Calculated properties

ordered Sn<sub>0.25</sub>Ge<sub>0.5</sub>Si<sub>0.25</sub>Te<sub>2</sub> [P-4, no. 81] by TASK → calculated E<sub>g</sub> 0.7 eV
ZrPd<sub>3</sub> [Pm-3m, no. 221], on the lattice of TiPd3 by PBEsol → calculated E<sub>g</sub> 0.0 eV
Ba<sub>2</sub>MgSb<sub>2</sub> [Cmc2<sub>1</sub>, no. 36], on the lattice of Ba2MgBi2 by HSE06 → calculated E<sub>g</sub> 1.3 eV
ordered ScGa<sub>0.5</sub>Al<sub>1.5</sub> [R-3m, no. 166] by r2SCAN → calculated E<sub>g</sub> 0.0 eV
K<sub>2</sub>CdSnS<sub>3</sub>Se [Cm, no. 8] by optB86b-vdW → calculated E<sub>g</sub> 1.2 eV
CsNaCdSe<sub>2</sub> [I-4m2, no. 119], on the lattice of CsNaCdS2 by PBEsol → calculated E<sub>g</sub> 1.4 eV
Pt<sub>3</sub>Al [Pm-3m, no. 221], -3.6% biaxial strain in the (001) plane, other dimensions held by HSE06 → calculated E<sub>g</sub> 0.0 eV
ZrSi<sub>3</sub>Ge<sub>4</sub> [R3m, no. 160] by HSE06 → calculated E<sub>g</sub> 0.5 eV
SrCaC4N4S4 [C2] by HSE06 → calculated E<sub>g</sub> 4.8 eV
m-hafnia, -2% biaxial strain in the (010) plane by PBEsol → calculated E<sub>g</sub> 4.0 eV [observed: unstrained HfO2 (monoclinic, P21/c): band gap = 5.8 eV]
Au<sub>3</sub>Cd [Pm-3m, no. 221] by HSE06 → calculated E<sub>g</sub> 0.0 eV
CuPbAsO4 [P-1], +0.75% biaxial strain in the (001) plane by HSE06 (remark: doubtful: a label or description may not fit the structure that was computed) → calculated E<sub>g</sub> 3.3 eV
Sc<sub>4</sub>RuCo [I422, no. 97] by HSE06 → calculated E<sub>g</sub> 0.0 eV
ordered Zn<sub>0.5</sub>Cd<sub>0.5</sub>O<sub>2</sub> [P2<sub>1</sub>/c, no. 14] by PBEsol → calculated E<sub>g</sub> 1.8 eV
Au8OF6 [R-3] by mTASK → calculated E<sub>g</sub> 0.0 eV
Cs2Ag2TiS4 [C222] by HSE06 → calculated E<sub>g</sub> 2.5 eV [observed: Cs2Ag2TiS4 (P42/mcm): band gap = 2.44 eV (optical absorption)]
AgSnGaF<sub>6</sub> [P3, no. 143], +3% biaxial strain in the (0001) plane, other dimensions held by r2SCAN → calculated E<sub>g</sub> 4.0 eV
Ba<sub>2</sub>InO<sub>3</sub>Br [P4/nmm, no. 129], -1% biaxial strain in the (001) plane by HSE06 → calculated E<sub>g</sub> 3.3 eV
Hf<sub>2</sub>ZrSe<sub>5</sub>Te [Cm, no. 8] by r²SCAN+D3(BJ) → calculated E<sub>g</sub> 0.3 eV
AlBN<sub>2</sub> [Pmn2<sub>1</sub>, no. 31], +3% biaxial strain in the (100) plane by PBEsol → calculated E<sub>g</sub> 3.5 eV
tantala [C2/m, no. 12], +1% biaxial strain in the (100) plane by HISS+SOC → calculated E<sub>g</sub> 5.5 eV [observed: unstrained Ta2O5 (Amm2): band gap = 4.0 eV (powder, diffuse reflectance)]
Sc<sub>2</sub>SbAsO<sub>6</sub> [R3m, no. 160] by DSH → calculated E<sub>g</sub> 6.2 eV
Al<sub>3</sub>PAs<sub>2</sub> [I-4m2, no. 119], -1% biaxial strain in the (001) plane by SG4 → calculated E<sub>g</sub> 1.1 eV
CaHfP [P4/nmm, no. 129] by PBEsol → calculated E<sub>g</sub> 0.0 eV
ordered K<sub>0.75</sub>Rb<sub>0.25</sub>SrBi [I4mm, no. 107] by DD-RSH-CAM → calculated E<sub>g</sub> 1.5 eV
Cu<sub>3</sub>VS<sub>2</sub>Te<sub>2</sub> [Cmm2, no. 35] by HSE06 → calculated E<sub>g</sub> 1.3 eV
ordered Sc<sub>0.75</sub>In<sub>0.25</sub>N [P4/mmm, no. 123] by r²SCAN+SOC → calculated E<sub>g</sub> 0.7 eV
SrTe<sub>2</sub> [I4/mcm, no. 140] by HSE06 → calculated E<sub>g</sub> 0.9 eV
ordered CaSe<sub>0.25</sub>Te<sub>0.75</sub> [Cmmm, no. 65] by HSE06 → calculated E<sub>g</sub> 2.4 eV
NbV<sub>3</sub>CN<sub>3</sub> [P3m1, no. 156] by HSE06 → calculated E<sub>g</sub> 0.0 eV
WRu<sub>2</sub>Zn [P4/mmm, no. 123] by r²SCAN+D3(BJ)-ATM+SOC → calculated E<sub>g</sub> 0.0 eV
SrCr<sub>2</sub>C<sub>2</sub> [I4/mmm, no. 139] by HISS → calculated E<sub>g</sub> 0.0 eV